Simulation summary

trigonal Lu₃ScOs₈ (P3m1, no. 156) was studied in r2SCAN, where its calculated Eg equals 0.00 eV.

Within PW91, trigonal HfWC (P3m1, no. 156) is found to have an average DOS within approximately ±0.2 eV of the Fermi level of 0.347 states/eV per atom and a mean magnitude of the group velocity on the Fermi surface of 2.234 10⁵ m/s.

Within mBJ, In3Ga3As2PSb3 (Pm) is found to have a harmonic mean of the directional hole effective masses of 0.112 m₀.

Within PBE, chlorine replacing carbon (Cl_C) (next to 3 Nb and 3 V) in trigonal Nb₃VC₂N₂ (P3m1, no. 156) (25% Cl doping) is found to have an average DOS within approximately ±0.4 eV of the Fermi level of 0.599 states/eV per atom, a spin polarisation near the Fermi level of 11.21 %, a total magnetization of the cell of 1.69 μ_B and a largest single-site spin moment (m_max) of 0.983 μ_B.

The (010) surface of Ta2NbCN2 (Amm2) (18.3 Å film) was studied in r2SCAN, where its surface energy γ equals 3.36 J/m2.

Within PBE, La2MgIn9 (P-3m1) is found to have a longitudinal acoustic velocity (polycrystalline average) of 3.352 km s⁻¹, an aggregate shear-wave velocity VS of 1.860 km s⁻¹ and a Debye characteristic temperature from elastic data of 205.6 K.

In experiments on GaS (P63/mmc), the ionisation energy is 6.5 eV. An isolated sheet of rhombohedral gallium(II) sulfide (GaS) (R3̄m, no. 166) (layer count 1) was studied in PBE+D3, where its ionization potential (IP) equals 6.27 eV.

Within r2SCAN, orthorhombic Tl₆SiGeF₁₄ (Cmmm, no. 65) (remark: doubtful) is found to have a harmonic mean of the directional hole effective masses of 1.191 m₀.

Experiment gives bulk CaF2 (Fm-3m) a band gap of 12.0 eV (approximate value). Within r2SCAN+D4, the (111) surface of CaF2 (Fm-3m) (12.6 Å film) is found to have a calculated Eg of 7.63 eV.

monoclinic Nb₂Mo₃ (C2/m, no. 12) was studied in PET-OMat-S (machine-learned potential), where its cell volume per atom equals 16.7 Å3/atom.

tetragonal RuNiSi₂(110) surface (P4/mmm, no. 123) (t_film = 8.2 Å) was studied in RPBE, where its electron work function equals 4.47 eV.

An isolated sheet of monoclinic CdZnCl₄ (P2/m, no. 10) (2 ML) was studied in PBE0@PBE, where its electron affinity equals 3.18 eV.

Experiment gives GeSb2Te4 (R-3m) a = 4.24, c = 41.125 Å (stable, layered). rhombohedral GST124 (GeSb₂Te₄) (R3̄m, no. 166) was studied in PBEsol, where its a equals 4.245 Å and its cell parameter along the c axis equals 38.82 Å.

Experimentally, MgZn3O4 (alloy, P63mc) has a band gap of 3.83 eV (film, optical absorption). Within HSE06@PBE, MgZn3O4 (Pmm2) is found to have a calculated maximum bandgap in the neighbourhood of the Fermi energy of 2.890 eV and a calculated energy of the lowest unoccupied state relative to the highest occupied state of 2.890 eV.

Within r2SCAN+SOC, neutral silver on the zinc site (AgZn) in rhombohedral Li₆AgZn (R3̄m, no. 166) (supercell of 32 atoms) is found to have an average DOS within approximately ±0.4 eV of the Fermi level of 0.378 states/eV per atom.

Within PBEsol, germanium replacing nitrogen (GeN) in rhombohedral calcium nitride chloride (Ca₂NCl) (R3̄m, no. 166) (1 out of 7) is found to have a total magnetization of the cell of 1 μ_B and a largest single-site spin moment (m_max) of 0.285 μ_B.

In experiments on Ge (Fd-3m), the volume is 22.63 Å³/atom (diffraction). diamond-cubic germanium was studied in rSCAN, where its cell volume per atom equals 22.9 Å3/atom.

monoclinic W₃Ge₂Si₄(100) surface (C2/m, no. 12) (t_film = 17.9 Å) was studied in PBEsol, where its nearest-neighbor distance averaged over all atoms equals 2.536 Å, its slab thickness between the outermost nuclei equals 17.34 Å and its minimum interatomic distance equals 2.344 Å.

Neutral aluminum on the gallium site (AlGa) (site 1 of 5) in monoclinic Ga₅AlN₆ (Cm, no. 8) (vs. pure elements, 36 atoms/cell) was studied in PBEsol, where its E_form equals -1.74 eV.

LuGe2NbO8 (I-4m2) was studied in PBE, where its ρ_calc equals 6.217 g/cm^3, its nearest-neighbor distance averaged over all atoms equals 1.833 Å, its a equals 6.790 Å, its cell parameter along the c axis equals 6.271 Å and its average nearest-neighbor distance around Ge (CN = 4) equals 1.770 Å.

Within TPSS, trigonal GeSSe (P3m1, no. 156) (remark: doubtful: so small a gap may close between the k-points) is found to have a calculated Eg of 0.03 eV.

Within rev-vdW-DF2, tetragonal LaCu₂Ge₂(100) surface (I4/mmm, no. 139) (t_film = 8.5 Å) is found to have an average DOS within approximately ±0.2 eV of the Fermi level of 0.542 states/eV per atom.

orthorhombic Au₂PbP₂(110) surface (Cmcm, no. 63) (t_film = 6.4 Å) was studied in PBE, where its nearest-neighbor distance averaged over all atoms equals 2.435 Å, its slab thickness between the outermost nuclei equals 5.579 Å and its minimum interatomic distance equals 2.215 Å.

In experiments on FeCoPtNi (alloy, Fm-3m), the saturation moment per atom is 1.452 μB (50 K, isothermal magnetization). FeCoPtNi (Pm) was studied in WC, where its net magnetization equals 1.30 μ_B/atom.

The (10-10) surface of wurtzite SiGe (P63mc) (6.8 Å film, hydrogen-capped) was studied in r2SCAN, where its electron affinity equals 3.39 eV.

Within PBEsol, a neutral missing bromine atom (VBr) in trigonal Cd₂AsBr (P3m1, no. 156) (supercell of 36 atoms) is found to have an average DOS within approximately ±0.4 eV of the Fermi level of 0.157 states/eV per atom.

orthorhombic Al₃P₂As (Pmn2₁, no. 31) was studied in LDA, where its ΔEf equals -0.59 eV/atom.

trigonal KAgIn₂Se₂(112̄0) surface (P3̄m1, no. 164) (t_film = 6.1 Å) was studied in PBE, where its surface energy γ equals 0.24 J/m2.

monoclinic Fe₅Ni₂ (C2/m, no. 12) was studied in EAM (force field), where its modulus of rigidity (Hill average) equals 39.44 GPa, its Hill-averaged Young's modulus equals 107.8 GPa, its polycrystalline Poisson's ratio ν (Hill average) equals 0.366, its longitudinal acoustic velocity (polycrystalline average) equals 4.773 km s⁻¹, its aggregate shear-wave velocity VS equals 2.195 km s⁻¹ and its Debye characteristic temperature from elastic data equals 326.3 K.

molysite (ferric chloride) was studied in rVV10 (remark: not the ground state), where its net magnetization equals 1.25 μ_B/atom.

orthorhombic GaAl₅P₆ (Pmm2, no. 25) was studied in PBE, where its maximum phonon frequency at Γ (simulation cell) equals 446.6 cm^-1.

Germanium replacing indium (GeIn) in CuPt-type InAlP₂ (1 out of 7) was studied in PET-OMat-S (machine-learned potential), where its ΔE_sub equals 0.48 eV.